DFT results

1. rhombohedral PaThC₂ (R3̄m, #166): r2SCAN, at 300 K with vibrations equilibrium volume at 300 K (r2SCAN + phonons) 17.95 A^3/atom
2. cubic Cu₃Y₃Sb₄ (I4̄3d, #220): r2SCAN, at 300 K with vibrations equilibrium volume at 300 K (r2SCAN + phonons) 22.20 A^3/atom
3. 2H-InCuO₂ (P6₃/mmc, #194): r2SCAN, at 300 K with vibrations equilibrium volume at 300 K (r2SCAN + phonons) 13.78 A^3/atom; vs expt.: InCuO2 (R-3m): volume 13.60 Å³/atom (diffraction)
4. MgHfZr (P4/nmm): r2SCAN, at 300 K with vibrations equilibrium volume at 300 K (r2SCAN + phonons) 22.83 A^3/atom
5. tetragonal Co₄LaB₄ (P4₂/n, #86): r2SCAN, at 300 K with vibrations equilibrium volume at 300 K (r2SCAN + phonons) 10.63 A^3/atom
6. TiVRe2 (Fm-3m): r2SCAN, at 300 K with vibrations equilibrium volume at 300 K (r2SCAN + phonons) 14.41 A^3/atom
7. BaTb2CoO5 (Immm): r2SCAN, at 300 K with vibrations equilibrium volume at 300 K (r2SCAN + phonons) 14.06 A^3/atom
8. merwinite (MgCa₃Si₂O₈): r2SCAN, at 300 K with vibrations equilibrium volume at 300 K (r2SCAN + phonons) 11.88 A^3/atom; vs expt.: volume 11.68 Å³/atom (diffraction)
9. rhombohedral Th₂CN (R3̄m, #166): r2SCAN, at 300 K with vibrations equilibrium volume at 300 K (r2SCAN + phonons) 18.53 A^3/atom
10. tetragonal LaC2 (I4/mmm): r2SCAN, at 300 K with vibrations equilibrium volume at 300 K (r2SCAN + phonons) 17.33 A^3/atom; vs expt.: volume 16.95 Å³/atom (diffraction)
11. hexagonal Ni₅Pr (P6/mmm, #191): r2SCAN, at 300 K with vibrations equilibrium volume at 300 K (r2SCAN + phonons) 14.02 A^3/atom; vs expt.: volume 14.17 Å³/atom (diffraction)